- NaBiTi$_{2}$O$_{6}$ (sodium bismuth titanate) (R3, #146), on the lattice of NaBiHf2O6: hybrid DFT (HSE06) lowest ω$_{opt}$(Γ) (< 0 if imaginary) -27.04 1/cm
- Nb2VRh (P4/mmm): DFT (PBEsol) (ρλ)_avg over directions 10.89 10⁻¹⁶ Ω m², resistivity–mean free path product in the basal plane 9.461 10⁻¹⁶ Ω m², ρλ along the c-axis 15.61 10⁻¹⁶ Ω m², Hill-averaged Poisson ratio 0.393, longitudinal sound velocity v$_{l}$ (polycrystalline) 5.567 km s⁻¹, polycrystalline shear wave velocity 2.336 km s⁻¹
- MgSb$_{2}$F$_{12}$ (magnesium hexafluoroantimonate) (P$\bar{1}$, #2): PET-MAD-S 1.6+D3(BJ) (machine-learned potential) atomic volume 13 Å³/atom
- Mn2NiPt9 (P-3m1), +0.8% biaxial strain in the (0001) plane: AM05 magnetic moment per atom 0.8 Bohr magnetons per atom
- VCu3 (Pm-3m): hybrid DFT (HSE06) calculated E$_{gap}$ 0.0 eV
- CdZnIn$_{4}$O$_{8}$ (R3m, #160), +0.8% biaxial strain in the (0001) plane: hybrid DFT (HSE06) calculated E$_{gap}$ 2.1 eV
- Mo$_{6}$IrAl (P4/mmm, #123): DFT (r2SCAN) atomic volume 15 Å³/atom
- TiWP$_{2}$ (P$\bar{3}$m1, #164): HISS lowest ω$_{opt}$(Γ) (< 0 if imaginary) 215.1 1/cm
- CaTiZnGa (F$\bar{4}$3m, #216): TPSS ΔH$_{f}$ -0.1 eV/atom
- ZrVC (I$\bar{4}$2d, #122): PET-MAD-S 1.6 (machine-learned potential) (remark: doubtful: the cell is unstable against strain in DFT) K$_{0}$ 177 GPa
- TiTaCo$_{2}$Si$_{2}$ (Amm2, #38), -2.4% biaxial strain in the (010) plane: PET-OMat-S (machine-learned potential) lowest ω$_{opt}$(Γ) (< 0 if imaginary) 102.3 1/cm
- AuAl (P$\bar{6}$m2, #187): rev-vdW-DF2 atomic volume 19 Å³/atom
- BaMg$_{3}$Te$_{4}$ (P6$_{3}$/mmc, #194): DFT (r2SCAN) calculated E$_{gap}$ 1.3 eV
- Zr2PtPdGa2 (P-6m2): PET-OMAD-S (machine-learned potential) lowest ω$_{opt}$(Γ) (< 0 if imaginary) 53.53 1/cm
- Se (selenium) (C2/m, #12), at 1 GPa: PET-OMat-S+D3(BJ) (machine-learned potential) atomic volume 26 Å³/atom; vs experiment: Se (P21/c) at ambient pressure: volume = 30.13 Å³/atom (diffraction)
- MoRu$_{3}$ (Pmmn, #59): MS-PBEl calculated E$_{gap}$ 0.0 eV
- Pb$_{4}$ZnS$_{5}$ (I$\bar{4}$m2, #119): DFT (PBEsol) (remark: doubtful) one-third of the trace of the high-frequency dielectric tensor 8.115, orientationally averaged refractive index in the long-wavelength limit 2.849
- Mo$_{2}$TiSi$_{3}$ (Amm2, #38), +1.5% uniaxial strain along [010]: DFT (r2SCAN) electronic DOS in a window of about ±0.2 eV centered on the Fermi energy 0.143 states/eV per atom, strain energy E$_{s}$ 3.078 meV atom⁻¹, uniaxial stress σ (positive in tension) 4.523 GPa
- IrPd3In4 (P4/mmm): BLYP (remark: doubtful: it includes the strain energy of another functional's geometry) ΔH$_{f}$ -0.2 eV/atom
- ScHfZnCd (P4mm, #99): DFT (r2SCAN) phonon-limited in-plane resistivity ρ$_{ab}$ at 300 K 44.85 μΩ-cm, phonon resistivity ρ$_{ph}$ parallel to c at T = 300 K 50.30 μΩ-cm, λ$_{e}$-ph 0.372, mean free path l$_{e}$ of conduction electrons at 300 K 4.270 nm
- MgTi$_{2}$Rh (P4mm, #99), at 6 GPa: hybrid DFT (HSE06) (remark: without LO-TO splitting) maximum zone-center phonon frequency (no LO-TO splitting) 344 1/cm
- PbCdSSe (P6$_{3}$mc, #186): DFT (PBEsol) atomic volume 31 Å³/atom
- Zr$_{6}$CdGa (Pm$\bar{3}$, #200): DFT (PBEsol) ΔH$_{f}$ -0.2 eV/atom
- BaSrCa$_{2}$Zn (P4/mmm, #123): DFT (r2SCAN) calculated E$_{gap}$ 0.0 eV